Benchmark for Bi2MoO6 (Pbca)

Volume. Calculations give 13.29 Å³/atom with r²SCAN. Experiment gives 13.62 Å³/atom (diffraction).